[PET-MAD-S 1.6 (machine-learned potential)] ordered PbGe0.5Si4.5C6 in P3m1, No. 156: formation energy = 0.2 eV per atom
[GGA-PBE] MnS in R-3m, No. 166, Sb_{Mn} center, 1 in 14: cell spin magnetic moment = 4.025 μ_B, maximum atom-resolved spin moment = 4.155 μ_B
[HSE06 hybrid DFT] rock-salt ZnO(110) slab, 10.7 Å film: computed electronic band gap = 1.3 eV; vs experiment: bulk ZnO (P63mc): band gap = 3.4 eV (298 K)
[GGA-PBE] SnGeSiN4 in Pm, No. 6, neutral Si_{Ge} center (site 2 of 2), 28-atom cell: computed largest spacing between adjacent energy levels near the Fermi level = 1.565 eV, computed gap between the highest occupied and lowest unoccupied levels = 1.565 eV
[GGA-PBEsol] NiAs-type CrSb(11-20) slab, 5.9 Å film: density of electronic states g(E) within roughly 0.2 eV on either side of the Fermi level = 0.602 states/eV per atom, degree of spin polarisation around EF = 41.38 %, maximum atom-resolved spin moment = 3.281 μ_B
[PET-MAD-S 1.6 (machine-learned potential)] cementite-type Pd3P: V/N = 15 Å³ per atom; vs experiment: volume = 14.35 Å³/atom (diffraction)
[HSE03] SnPb3Se4 in Pm-3m: computed electronic band gap = 0.0 eV
[DFT-LDA] tetragonal YC2(100) slab in I4/mmm, No. 139, 9.1 Å film (remark: doubtful: it includes the strain energy of another functional's geometry): surface energy σ = 1.5 J m-2
[DFT-LDA] RuCuAl4 in I422, (100) surface, 5.9 Å film: E_vac − EF = 4.1 eV
[GGA-PBEsol] Li3Sb in Immm, No. 71: V/N = 17 Å³ per atom; vs experiment: Li3Sb (Fm-3m): volume = 17.64 Å³/atom (diffraction)
[CHGNet 0.3.0+D3(BJ) (machine-learned potential)] WSSe in R3m, No. 160, freestanding sheet, 3 layers: cleavage energy = 0.6 J m-2
[HSE06@PBE] W2MoS6 in Cm, No. 8, freestanding sheet, 3 layers (remark: doubtful): ionization energy = 5.4 eV
[r2SCAN meta-GGA] orthorhombic PdSi(010) slab, 6.9 Å film (remark: doubtful: it includes the strain energy of another functional's geometry): surface energy σ = 1.5 J m-2
[vdW-DF-C09] MgCr2S4 in Fd-3m: maximum atom-resolved spin moment = 2.892 μ_B
[rSCAN] WGeSi in I4mm, No. 107: density of electronic states g(E) within roughly 0.2 eV on either side of the Fermi level = 0.112 states/eV per atom
[GGA-PBE] PbZnO2 in P4mm, No. 99, freestanding sheet, 3 layers (remark: doubtful): ionization energy = 4.1 eV
[GGA-PBE] RbTiPBr2(11-20) slab in P-6m2, No. 187, 4.2 Å film: ionization energy = 3.3 eV
[r2SCAN meta-GGA] In3Al2As5 in R3m, neutral Al vacancy (site 2 of 2), 40-atom cell, from the pure elements: formation energy = 3.9 eV
[HSE06@PBE] SnGe2O6(001) slab in C2/c, No. 15, 5.3 Å film: computed electronic band gap = 2.8 eV
[GGA-PBEsol] NbPS(001) slab in Immm, No. 71, 6.0 Å film: surface energy σ = 1.6 J m-2
[GGA-PBE] NbRu2Al in P4/mmm, (110) surface, 6.5 Å film: density of electronic states g(E) within roughly 0.2 eV on either side of the Fermi level = 0.742 states/eV per atom
[GGA-PBEsol] MgZn2Te3 in P3m1, No. 156: V/N = 30 Å³ per atom
[GGA-PBE] La2NiSnO6(010) slab in P21/c, No. 14, 5.8 Å film: maximum atom-resolved spin moment = 1.461 μ_B
[GGA-PBE] CrRu2O6, freestanding sheet: density of electronic states g(E) within roughly 0.4 eV on either side of the Fermi level = 0.934 states/eV per atom, degree of spin polarisation around EF = 9.57 %, maximum atom-resolved spin moment = 1.916 μ_B